When HoCo2Ge2 (I4/mmm) is calculated with DFT-r2SCAN (remark: 4f moments left out), the largest atomic moment is 0.90 μB, the magnetisation is 0.00 T, the size of the spin polarisation at Fermi level is 0.00 % and the lead of parallel spins over the best other order is -27 meV per magnetic atom. Measurements on it find a saturation moment per atom of 1.78 μB (in a saturating field, along c, 1.85 K, SQUID magnetization isotherm up to 70 kOe). We ran r²SCAN+U on MgFeGe2O6 (C2/c) and found that its largest atomic moment is 3.46 μB, its magnetisation is 0.00 T and its lead of parallel spins over the best other order is -2 meV per magnetic atom. When WOI2Br (C2/m) is calculated with DFT-HSE06 (remark: the magnetic order is undecided), the largest atomic moment is 0.39 μB and the magnetisation is 0.00 T. We ran DFT-r2SCAN on Ti3Ge2 (P4/mbm) (remark: the magnetic order is undecided) and found that its largest atomic moment is 0.37 μB, its magnetisation is 0.00 T, its size of the spin polarisation at Fermi level is 0.00 % and its lead of parallel spins over the best other order is -3 meV per magnetic atom. When Ba2LuIrO6 (Fm-3m) is calculated with DFT-r2SCAN, the largest atomic moment is 0.84 μB, the magnetisation is 0.16 T, the size of the spin polarisation at Fermi level is 100 % and the lead of parallel spins over the best other order is 48 meV per magnetic atom. We ran DFT-r2SCAN on CaCe2N3 (P6_3/mmc) (remark: the magnetic order is undecided) and found that its largest atomic moment is 0.41 μB, its magnetisation is 0.00 T, its size of the spin polarisation at Fermi level is 0.00 % and its lead of parallel spins over the best other order is 0.0 meV per magnetic atom. When TbFe3B2 (P6/mmm) is calculated with DFT-r2SCAN (remark: 4f moments left out), the largest atomic moment is 2.31 μB, the magnetisation is 0.00 T, the size of the spin polarisation at Fermi level is 0.00 % and the lead of parallel spins over the best other order is -39 meV per magnetic atom. When UB12 (Fm-3m) is calculated with DFT-r2SCAN, the largest atomic moment is 0.92 μB, the magnetisation is 0.00 T, the size of the spin polarisation at Fermi level is 0.00 % and the lead of parallel spins over the best other order is -18 meV per magnetic atom. When Mg30CdCoO32 (P4/mmm) is calculated with r²SCAN+U (remark: the magnetic order is undecided), the largest atomic moment is 2.61 μB, the magnetisation is 0.06 T and the lead of parallel spins over the best other order is 0.0 meV per magnetic atom. When Ca2TaMoO6 (P2_1/m) is calculated with r²SCAN+U, the largest atomic moment is 1.62 μB, the magnetisation is 0.00 T and the lead of parallel spins over the best other order is -53 meV per magnetic atom. When MnFeCo2 (Fm-3m) is calculated with DFT-r2SCAN, the largest atomic moment is 3.15 μB, the magnetisation is 2.31 T, the size of the spin polarisation at Fermi level is 21 % and the lead of parallel spins over the best other order is 259 meV per magnetic atom. When MgIrO4 (Cmmm) is calculated with DFT-r2SCAN, the largest atomic moment is 0.36 μB, the magnetisation is 0.18 T, the size of the spin polarisation at Fermi level is 100 % and the lead of parallel spins over the best other order is 14 meV per magnetic atom.